Computed values

With GGA-PBEsol, we obtain for rhombohedral FrFeF6 (R-3m) an enthalpy of formation of -2.18 eV/atom.
Calculations on monoclinic Rb4RuO4 (C2/m) (+3.38% shear strain between [100] and [010]) with GGA-PBEsol yield a lowest optical-branch frequency at the BZ center (negative for an imaginary mode) of 72.99 1/cm.
Calculations on tetragonal Cs6AgAu3I2 (I4mm) with MACE-MPA-0+D3(BJ) (machine-learned potential) yield an enthalpy of formation of -0.70 eV/atom.
With HSE, we obtain for tetragonal Sc3Ni2Zn (P4/mmm) (on the lattice of Sc3Pd2Zn) a density of electronic states g(E) within roughly 0.2 eV on either side of the Fermi level of 0.470 states/eV per atom.
Calculations on rhombohedral ScSbNi2O6 (R3) with r²SCAN (remark: not the ground state) yield a lattice constant a of 5.166 Å, a cell parameter along the c axis of 14.04 Å, a D_calc of 5.836 g/cm³ and a mean nearest-neighbour (NN) spacing of 2.007 Å. Experimentally, it has a = 5.164, c = 14.001 Å (100 K, neutron powder diffraction).
Calculations on KAlSe2 (C2) with GGA-PBEsol yield a ΘD (elastic) of 142.9 K.
Calculations on trigonal CsHgInCl6 (P312) with r2SCAN+D4 yield a CBM effective mass of 0.76 m0.
Calculations on orthorhombic YMg5Pd3Zn3 (Imm2) with SOGGA yield an enthalpy of formation of -0.38 eV/atom.
With r²SCAN, we obtain for rhombohedral ordered InP0.25Sb0.75 (R3m) (-1.5% biaxial strain in the (0001) plane) (remark: without LO-TO splitting) a highest Γ-point phonon frequency of 300 1/cm.
Calculations on tetragonal ordered PbSe0.25Te0.75 (P4/mmm) (+1.5% biaxial strain in the (110) plane) with r2SCAN+rVV10 yield a cell volume per atom of 33.9 Å3/atom.
With r2SCAN+SOC, we obtain for HfTiSi (P4/nmm) (+0.8% uniaxial strain along [110]) a density of electronic states g(E) within roughly 0.2 eV on either side of the Fermi level of 0.791 states/eV per atom, a strain energy of 0.707 meV/atom and a uniaxial stress (tension positive) of 1.706 GPa.
Calculations on tetragonal ordered Sn0.5Si0.5As (I-42d) with AM05 yield a density of electronic states g(E) within roughly 0.2 eV on either side of the Fermi level of 0.122 states/eV per atom.